In the lab, NNb (ε, hexagonal, P63/mmc) shows a formation enthalpy of -234 kJ/mol. PET-OMat-S (machine-learned potential) predicts that anti-NiAs-type NNb (initially P63/mmc) has an enthalpy of formation of -1.07 eV per atom.

PET-OMat-S (machine-learned potential) predicts that Al3As5Ga3Sb (No. 156) (under biaxial strain of +2% in the (0001) plane) has a volume of 25.4 A^3/atom.

PBE gives Ge2O8PbSi (No. 5) (remark: doubtful) a mh* (harmonic average over directions) of 4.553 mₑ.

r2SCAN predicts that Fe2GaN3 (Imm2) (+2.4% biaxial strain in the (100) plane) has a density of states within about 0.2 eV of the Fermi energy of 0.536 states/eV per atom.

LDA predicts that As2Sc2Se2Zr (No. 47) (under biaxial strain of +1% in the (001) plane) has a volume of 21.6 A^3/atom.

MACE-MPA-0 (machine-learned potential) gives La2RuAlO6 (lanthanum ruthenium aluminum oxide) (No. 123) (P = 4 GPa) a volume of 11.7 A^3/atom.

HSEsol predicts that La2NiS6Si (No. 123) has a theoretical electronic band gap of 0.00 eV.

PBEsol gives Pt2CuAl6 (P-3m1) (at 6 GPa) a density of states within about 0.2 eV of the Fermi energy of 0.330 states/eV per atom.

PBEsol predicts that WTiV2Si4 (tungsten titanium vanadium silicide) (No. 25) (under biaxial strain of -2.25% in the (100) plane) has a volume of 13.4 A^3/atom.

PET-OMAD-S (machine-learned potential) gives YAl7N8 (yttrium aluminum nitride) (No. 123) a volume of 9.3 A^3/atom.

PBEsol gives Ruddlesden-Popper O4Sr2Zr (No. 139) (P = 8 GPa) a volume strain εV of -5.380 %.

TPSS gives KYHf2O6 (potassium yttrium hafnium oxide) (No. 123) a theoretical electronic band gap of 3.22 eV.

r2SCAN+rVV10 predicts that ordered GeS0.5Se0.5 (No. 38) has a me* of 0.26 mₑ.

Measurements on unstrained Bi2BrEuO4 (P4/mmm) find a = 3.901, c = 9.179 Å (powder X-ray diffraction). PBE gives Bi2BrEuO4 (No. 123) (under biaxial strain of -1.2% in the (001) plane) a unit cell dimension a of 3.902 angstrom, a c of 9.494 angstrom, a mass density of 8.200 g cm⁻³, an avg. NN distance rNN of 2.430 angstrom, a shortest center-to-vertex distance in the Bi coordination polyhedron of 2.250 angstrom and a maximum first-shell bond length around bismuth of 2.250 angstrom.

RPBE predicts that RbFe2O6 (Fd-3m) has a theoretical electronic band gap of 0.00 eV.

PBEsol gives intermetallic PdNi3In2 (No. 187) (under biaxial strain of -0.5% in the (0001) plane) a strain along the (0001) plane normal of 0.341 %.

TPSS gives GeSc2Te4 (No. 67) (remark: doubtful: it includes the strain energy of another functional's geometry) a total-energy difference E − E(ordered I-4m2) of 8.477 meV atom⁻¹.

r2SCAN predicts that BaCd2P2 (barium cadmium phosphide) (No. 164) has a bulk modulus B0 of 57 GPa.

PET-OMat-S+D3(BJ) (machine-learned potential) predicts that Mg2SnSiN4 (I-4) has a volume of 12.2 A^3/atom.

PBEsol+D3 gives a nanosheet of ordered In0.5Ga0.5Te a me* of 0.13 mₑ.

PBEsol predicts that SnZrReSe6 (tin zirconium rhenium selenide) (No. 156) has a density of states within about 0.2 eV of the Fermi energy of 0.361 states/eV per atom, a spin polarisation in the vicinity of the Fermi level of 45.02 % and a maximum atom-resolved spin moment of 0.781 μB.

vdW-DF-C09 gives Ag3AsSe4 (No. 121) a volume of 26.5 A^3/atom.

PET-OMat-S (machine-learned potential) gives intermetallic RuCuAl4 (No. 129) a lowest zone-centre optic mode frequency (negative when imaginary) of 22.85 cm-1.

AM05 predicts that intermetallic LaAg5 (No. 191) has a volume of 20.8 A^3/atom.